DFT results

[HSE06] scandium indium oxide ScInO3 (space group Pmn2_1): electron effective mass m* = 0.34 mₑ
[PBEsol] lead cadmium selenide Pb3CdSe4 (space group C2/m), -2.25% biaxial strain in the (010) plane: mean atomic volume = 26.2 A^3/atom
[r2SCAN] gold aluminum sulfide AuAlS2 (space group C2/c), +1.5% biaxial strain in the (001) plane, other dimensions held: nearest-neighbor distance averaged over all atoms = 2.361 angstrom, minimum distance from Al to its nearest neighbors = 2.383 angstrom, longest Al bond length in the first coordination shell = 2.537 angstrom
[BLYP] Ca-Mg-Ga compound Ca2MgGa3 (space group R-3m): density of states within about 0.2 eV of the Fermi energy = 0.506 states/eV per atom
[r2SCAN] In2GeTe (space group I-42d), -0.8% biaxial strain in the (001) plane: strain perpendicular to the (001) plane = 0.837 %
[PBEsol] LiH3N3C3O3Cl (space group R3m): ε(0) = 4.4
[HSE12] Ta-Co compound TaCo2 (space group Cmmm): theoretical VBM–CBM gap = 0.00 eV
[LAK] A15 V3Ir (space group Pm-3n), +1.5% shear strain between [001] and [110]: theoretical VBM–CBM gap = 0.00 eV [measured: unstrained V3Ir (A15, Pm-3n): band gap = 0 eV (a metal, no gap)]
[PBEsol] Ti2Ag2Cu2InAl (space group P-4m2): lowest q = 0 optical phonon frequency ν_opt (minus sign if imaginary) = 40.06 1/cm, ρ_ab (phonon-limited, 300 K) = 25.70 μΩ·cm, c-axis electron-phonon resistivity at room temperature = 24.59 μΩ·cm, electron-phonon coupling strength λ = 0.310, electron mean free path at room temperature = 5.536 nm
[HSE06] W2GaC (space group R3m): lowest q = 0 optical phonon frequency ν_opt (minus sign if imaginary) = 109.8 1/cm
[r2SCAN] AlB2-type ScB2 (space group P6/mmm): room-temperature resistivity = 8.7 μΩ·cm [measured: resistivity = 55 μΩ cm (293 K, approximate, read from a figure)]
[MACE-MPA-0 (machine-learned potential)] ScY2AlO6 (space group C2/m): VRH shear modulus G = 65.45 GPa, VRH Young's modulus = 173.2 GPa, ν_H = 0.323, polycrystalline P-wave velocity = 7.133 km s⁻¹, S-wave velocity of the polycrystalline material = 3.644 km s⁻¹, Debye temperature derived from elastic moduli = 536.2 K
[optB88-vdW] tantalum silicide Ta3Si2 (space group P4/mbm): formation energy = -0.46 eV/atom
[SevenNet-0 (machine-learned potential)] BaMg2N2 (space group P-3m1): mean atomic volume = 16.1 A^3/atom
[HSE06] Tl4SbPBi2 (space group I-4): formation energy = 0.16 eV/atom
[WC] K3Y2LuTe6 (space group C2/m) (remark: doubtful: it includes the strain energy of another functional's geometry): E_mix (ref. KLuTe2 and KYTe2, both R-3m) = 0.442 meV atom⁻¹
[HSE06] BaAl2O4 (space group I41/a): mean atomic volume = 13.1 A^3/atom [measured: BaAl2O4 (P6322): volume = 14.88 Å³/atom (diffraction)]
[r2SCAN] vanadium selenide VSe (space group P6_3/mmc) (remark: not the ground state): density of states within about 0.2 eV of the Fermi energy = 0.089 states/eV per atom, electron spin polarization in an energy window around E_F = 36.02 %, largest atomic spin magnetic moment = 2.716 Bohr magnetons
[r2SCAN] cesium thorium lead sulfide Cs2ThPbS4 (space group P2/m): electron effective mass m* = 0.70 mₑ
[r2SCAN] Y-In compound YIn3 (space group P6_3/mmc): ρ_ab (phonon-limited, 300 K) = 39.43 μΩ·cm, c-axis electron-phonon resistivity at room temperature = 34.50 μΩ·cm, electron-phonon coupling strength λ = 0.641, electron mean free path at room temperature = 5.267 nm [measured: YIn3 (Pm-3m): resistivity = 8 μΩ cm (single crystal, 295 K, four-wire resistance)]
[r²SCAN+D3(BJ)-ATM] Hg4S2SeTe (space group P-4m2): formation energy = -0.22 eV/atom
[PET-OMat-S+D3(BJ) (machine-learned potential)] GaAl3AsSb3 (space group R3m), -3% uniaxial strain along [1-100]: lowest q = 0 optical phonon frequency ν_opt (minus sign if imaginary) = 35.93 1/cm
[BEEF-vdW] silver tantalum sulfide AgTaS3 (space group Cmcm) (remark: doubtful: it includes the strain energy of another functional's geometry): formation energy = -0.70 eV/atom
[r2SCAN] Ti-W-Zn compound Ti3W2Zn (space group Cmmm): density of states within about 0.2 eV of the Fermi energy = 0.910 states/eV per atom, orientationally averaged unscreened plasma frequency = 4.810 eV, product of resistivity and electron mean free path, averaged over directions = 8.589 10⁻¹⁶ Ω m²